Simulation summary

| Crystal | Space group | System | Theory | Remark | Result | experiment |
|---|---|---|---|---|---|---|
| Rh$_{4}$ZnGe$_{2}$ | P4/mmm, no. 123 | - | HSE03+SOC | - | calculated electronic band gap 0.00 eV | - |
| ordered Al$_{0.25}$In$_{0.25}$Ga$_{0.5}$OF | Amm2, no. 38 | - | PBEsol | - | heat of formation -2.30 eV/atom | - |
| Rb$_{2}$Mg$_{2}$PBi | P4mm, no. 99 | - | PET-MAD-S 1.6 (machine-learned potential) | - | elastic stiffness coefficient c$_{44}$ 12.79 GPa; Poisson's ratio (Hill) 0.202; v$_{L}$ (polycrystal) 3.349 km/s; isotropic aggregate V$_{S}$ 2.047 km/s; elastic Debye temperature θ$_{D}$ 214.4 K | - |
| ordered Ba$_{0.5}$Sr$_{1.5}$Zn | P4mm, no. 99 | - | SCAN | - | D(E) averaged from about 0.2 eV below to about 0.2 eV above E$_{F}$ 0.828 states/eV per atom | - |
| NiMnCo2B2 | Fmm2, orthorhombic | - | optB86b-vdW | doubtful: it includes the strain energy of another functional's geometry | heat of formation -0.26 eV/atom | - |
| ordered Mg$_{2}$Sn$_{0.5}$Si$_{0.5}$O$_{4}$ | F-43m, no. 216 | - | PET-OMAD-S (machine-learned potential) | - | v$_{L}$ (polycrystal) 7.831 km/s; isotropic aggregate V$_{S}$ 4.236 km/s; elastic Debye temperature θ$_{D}$ 643.9 K | - |
| HgTe | F-43m | -4.5% biaxial strain in the (001) plane, other dimensions held | Stillinger-Weber (force field) | without LO-TO splitting | highest optical phonon frequency at Γ 186 cm-1 | HgTe (zinc blende, F-43m): highest zone-centre phonon 116 cm⁻¹ (film, 1.5 K, resonant Raman scattering) |
| Si3Ni2 | I4/mmm | - | PET-OMat-S (machine-learned potential) | - | incompressibility 140 GPa | - |
| YPd2Zn | Fm-3m | - | BLYP | - | heat of formation -0.79 eV/atom | - |
| ordered In$_{0.5}$Ga$_{0.5}$P$_{0.5}$Sb$_{0.5}$ | Pmm2, no. 25 | +1% biaxial strain in the (100) plane | r²SCAN | - | longest Ga bond length in the first coordination shell 2.645 angstrom; out-of-plane strain ε$_{⊥}$ for the (100) orientation -0.595 % | - |
| In$_{5}$NP$_{4}$ | R3m, no. 160 | - | HSE06 | - | average volume per atom 23.5 A^3/atom | - |
| strontium gallate | P2$_{1}$/m, no. 11 | - | PBEsol | - | calculated electronic band gap 3.26 eV | SrGa2O4 (phase not stated): optical gap 4.7 eV (optical absorption) |
| AuCuZn2 | Pmmn | - | PBEsol | - | average volume per atom 13.9 A^3/atom | AuCuZn2 (Fm-3m): volume 14.38 Å³/atom (diffraction) |
| Fe$_{2}$Pd$_{3}$Zn | P4/mmm, no. 123 | - | LDA (VWN) | - | total magnetic moment per atom 1.10 μ_B/atom | - |
| LaPdMnGe$_{2}$ | I-4m2, no. 119 | -1% biaxial strain in the (110) plane | GAM | - | total magnetic moment per atom 0.83 μ_B/atom | - |
| Nb$_{3}$Au | P4/mmm, no. 123 | - | MS-PBEl | - | D(E) averaged from about 0.2 eV below to about 0.2 eV above E$_{F}$ 0.931 states/eV per atom; Fermi-surface average of v$_{F}$ 3.630 10⁵ m/s | - |
| MgTaRh$_{2}$ | I4/mmm, no. 139 | - | rev-vdW-DF2 | - | heat of formation -0.57 eV/atom | - |
| MoSiC2 | P3m1 | - | r2SCAN+SOC | - | heat of formation 0.11 eV/atom | - |
| SrZrAg$_{2}$Zn$_{2}$ | P-3m1, no. 164 | - | r2SCAN+SOC | - | heat of formation -0.21 eV/atom | - |
| Li$_{4}$NCl | R-3m, no. 166 | - | PBEsol | - | a 3.612 angstrom; lattice parameter c 19.63 angstrom; crystal density 1.735 g/cm³; average nearest-neighbor distance 2.066 angstrom; shortest N nearest-neighbour distance 1.902 angstrom; longest N bond length in the first coordination shell 2.098 angstrom | a = 3.662, c = 19.772 Å (powder) |
| ordered In$_{0.5}$Ga$_{0.5}$S$_{0.5}$Te$_{0.5}$ | Pm, no. 6 | -2% biaxial strain in the (001) plane | PBEsol | - | lowest Γ-point phonon frequency excluding acoustic modes (imaginary reported as negative) 36.96 cm-1 | - |
| Cd2Pb2STe3 | P3m1 | - | AM05 | - | average electron effective mass 0.22 m_e | - |
| Pb$_{2}$Sn$_{2}$MgTe$_{5}$ | R3m, no. 160 | - | SevenNet-l3i5 (machine-learned potential) | - | heat of formation -0.43 eV/atom | - |
| Be$_{2}$Zn$_{3}$Se$_{4}$Te | R3m, no. 160 | - | PBEsol | without LO-TO splitting | highest optical phonon frequency at Γ 541 cm-1 | - |
| ordered Sr$_{0.5}$Ca$_{0.5}$Sb$_{2}$ | P-1, no. 2 | +0.5% biaxial strain in the (001) plane | HISS | - | average volume per atom 31.2 A^3/atom | - |
| YCuNiB2C | I-4m2 | - | HSE12s | - | calculated electronic band gap 0.00 eV | - |
| CuAuSn | I4/mmm, no. 139 | +4.5% uniaxial strain along [110] | PBEsol | without LO-TO splitting | highest optical phonon frequency at Γ 185 cm-1 | - |
| In$_{3}$Ga$_{2}$N$_{4}$As | R3m, no. 160 | - | PBEsol | without LO-TO splitting | highest optical phonon frequency at Γ 639 cm-1 | - |
| Cd3N | P-6m2 | - | PBEsol | - | D(E) averaged from about 0.2 eV below to about 0.2 eV above E$_{F}$ 0.541 states/eV per atom; Fermi-surface average of v$_{F}$ 4.643 10⁵ m/s | - |
| Zr$_{3}$RhZn$_{3}$Ge$_{2}$ | P-62m, no. 189 | - | PBEsol | - | elastic stiffness coefficient c$_{33}$ 208.7 GPa; elastic stiffness coefficient c$_{44}$ 105.8 GPa; Poisson's ratio (Hill) 0.269; v$_{L}$ (polycrystal) 5.484 km/s; isotropic aggregate V$_{S}$ 3.084 km/s; elastic Debye temperature θ$_{D}$ 400.2 K | - |
| VRu$_{3}$B | Pm-3m, no. 221 | - | r2SCAN+rVV10 | - | average volume per atom 12.7 A^3/atom | - |
| Ba4MgZn3Ge4 | I-42m | - | SevenNet-l3i5 (machine-learned potential) | - | heat of formation -0.49 eV/atom | - |